Computed values

formula	space group	functional	result	experimental value
Ag2GeS3	Cmc21	r2SCAN+rVV10	calculated minimum direct band gap 1.14 eV	smallest direct gap = 2.13 eV (powder, UV-vis diffuse reflectance)
SnCdGeAsP	P1, triclinic	HSE06	calculated minimum direct band gap 0.88 eV; density 5.65 g/cm³; formation energy with respect to competing phases 102 meV/atom	-
theta-Al2O3	C2/m	HSE06	calculated minimum direct band gap 6.91 eV; density 3.62 g/cm³; formation energy with respect to competing phases 21 meV/atom	density = 3.69 g/cm³ (θ); Al2O3 (sapphire, R-3c): band gap = 9.0 eV
Li2ZnSiSe4	I-4	HSE06	calculated minimum direct band gap 3.77 eV	-
Sn₂Cs₃I₇	I4/mmm, tetragonal	PBE0	calculated minimum direct band gap 1.62 eV; density 4.12 g/cm³; formation energy with respect to competing phases 10 meV/atom	-
PKU-5 (Al4B6O15)	-	HSE06	calculated minimum direct band gap 7.94 eV	-
RbNb₃O₁₂Te₂	Pbcm, orthorhombic	r2SCANh	calculated minimum direct band gap 3.83 eV; calculated band gap in the presence of spin-orbit coupling 3.74 eV; density 5.12 g/cm³; formation energy with respect to competing phases -31 meV/atom	-
Zn₂PbSiN₄	Pmn2₁, orthorhombic	HSE06	calculated minimum direct band gap 1.61 eV; calculated band gap in the presence of spin-orbit coupling 1.63 eV; density 7.19 g/cm³; formation energy with respect to competing phases 283 meV/atom	-
niningerite (magnesium sulfide)	-	HSE06	calculated minimum direct band gap 4.86 eV; density 2.67 g/cm³; formation energy with respect to competing phases -801 meV/atom	density = 2.68 g/cm³ (pycnometry)
Sn₂Sr₅P₆	Pbam, orthorhombic	HSE06	calculated minimum direct band gap 1.05 eV	-
Nb2SiTe4	P-1	HSE06	calculated minimum direct band gap 0.63 eV	-
CaSnN2	Pna21	HSE06	calculated minimum direct band gap 2.53 eV; density 4.72 g/cm³; formation energy with respect to competing phases -24 meV/atom	CaSnN2 (R-3m): band gap = 2.3 eV (UV-vis diffuse reflectance)